Simulation summary

Sr2AsF (R-3m) by HISS (remark: doubtful) => hole conductivity effective mass (directional harmonic mean) 0.714 m₀
tetragonal BaMnAlIn<sub>2</sub> (P4/mmm) by PBEsol+DMFT => theoretical band gap E<sub>g</sub> 0.00 eV
orthorhombic In<sub>7</sub>P<sub>3</sub>AsSb<sub>3</sub> (Imm2) by DFT-PBEsol => V/N 23.7 Å³/atom
hexagonal Ti<sub>4</sub>InCN<sub>2</sub> (P-6m2) by GFN1-xTB (tight binding) => frequency of the lowest Γ-point optical mode (negative values denote imaginary frequencies) 100.9 1/cm
hexagonal Fe<sub>4</sub>ZnGaN<sub>2</sub> (P-6m2) by r²SCAN+rVV10 => E<sub>f</sub> 0.03 eV atom⁻¹
triclinic gallium niobate (P1) by DFT-r2SCAN => V/N 12.7 Å³/atom; vs experiment: GaNbO4 (C2): volume 12.59 Å³/atom (diffraction)
rhombohedral Na<sub>5</sub>AuAs<sub>2</sub> (R-3m) by DFT-r2SCAN => E<sub>f</sub> -0.57 eV atom⁻¹
GaMnIr2 (P4/mmm), spins parallel by DFT-PBEsol => D(E) averaged from about 0.4 eV below to about 0.4 eV above E<sub>F</sub> 0.429 states/eV per atom, maximum local spin moment 3.371 μ_B
orthorhombic Y<sub>2</sub>MnS<sub>4</sub> (Cmc2<sub>1</sub>), antiferromagnetic order between adjacent (001) planes by DFT-HSE06 => theoretical band gap E<sub>g</sub> 1.70 eV
monoclinic C<sub>12</sub>H<sub>12</sub>S<sub>4</sub> (P2<sub>1</sub>/c), 4 GPa by HSE06+D3(BJ) (remark: doubtful: the cell isn't fully relaxed) => theoretical minimum direct energy gap 1.927 eV, hole conductivity effective mass (directional harmonic mean) 0.615 m₀
Cd2SnGeP4 (P1) by DFT-r2SCAN => theoretical band gap E<sub>g</sub> 0.00 eV
tetragonal BaCdO<sub>2</sub> (P4/nmm) by PET-OMat-S (machine-learned potential) (remark: without LO-TO splitting) => highest phonon wavenumber at q = 0 (without LO–TO splitting) 454 1/cm
triclinic Sn<sub>2</sub>S<sub>3</sub>Se (P-1), ε<sub>biax</sub> = -1.2% in the (001) plane by r²SCAN+D3(BJ) => V/N 23.7 Å³/atom
monoclinic iron(III) niobate (P2/c), ε<sub>biax</sub> = -2% in the (001) plane by DFT-PBEsol (remark: doubtful: the gap is so narrow that the bands may be crossed or inverted) => theoretical band gap E<sub>g</sub> 0.05 eV; vs experiment: unstrained FeNbO4 (monoclinic, P2/c): optical gap 2.04 eV (powder, diffuse reflectance)
orthorhombic Ru<sub>3</sub>CuPtNi<sub>7</sub> (Pmmm) by vdW-DF2 => D(E) averaged from about 0.4 eV below to about 0.4 eV above E<sub>F</sub> 1.660 states/eV per atom
tetragonal Ba<sub>2</sub>Lu<sub>2</sub>O<sub>5</sub> (P4/mmm), 20 GPa by DFT-r2SCAN => elastic constant C<sub>33</sub> 177.1 GPa, elastic constant C<sub>44</sub> 41.01 GPa, Poisson's ratio (Voigt–Reuss–Hill average) 0.361, longitudinal acoustic velocity (polycrystalline average) 5.303 km s⁻¹, polycrystalline transverse sound velocity 2.471 km s⁻¹, elastic-constant Debye temperature T<sub>D</sub> 337.1 K
Li10SiP2Se12 (P42mc), +1% uniaxial strain along [100] by r²SCAN+D3(BJ) => strain-induced change in total energy 0.181 meV/atom, σ<sub>uniaxial</sub> (tensile > 0) 0.264 GPa
orthorhombic VPdAu (Pmmm), uniaxial strain ε = -1% along [001] by OFR2 => D(E) averaged from about 0.2 eV below to about 0.2 eV above E<sub>F</sub> 0.735 states/eV per atom
tetragonal NbRu<sub>4</sub>Al<sub>3</sub> (I4/mmm) by optB88-vdW (remark: doubtful: it includes the strain energy of another functional's geometry) => ΔE relative to the P4/mmm configuration 19.00 meV/atom
3R-silver aluminate by HLE16 => effective mass of electrons 0.48 m₀
orthorhombic Ni<sub>5</sub>Ag<sub>3</sub> (Fmmm) by PET-OMat-S (machine-learned potential) => V/N 13.3 Å³/atom
trigonal MgCd<sub>5</sub>S<sub>2</sub>Te<sub>4</sub> (P3m1) by DFT-PBEsol => frequency of the lowest Γ-point optical mode (negative values denote imaginary frequencies) 22.37 1/cm
CaCd5Se6 (C2/m) by PET-OMat-S (machine-learned potential) => Voigt–Reuss–Hill shear modulus 27.08 GPa, Young's modulus (Voigt–Reuss–Hill average) 69.41 GPa, Poisson's ratio (Voigt–Reuss–Hill average) 0.281, longitudinal acoustic velocity (polycrystalline average) 3.809 km s⁻¹, polycrystalline transverse sound velocity 2.100 km s⁻¹, elastic-constant Debye temperature T<sub>D</sub> 240.7 K
rhombohedral Zr<sub>3</sub>TaNb<sub>8</sub> (R3m) by r²SCAN+D3(BJ) => D(E) averaged from about 0.4 eV below to about 0.4 eV above E<sub>F</sub> 1.417 states/eV per atom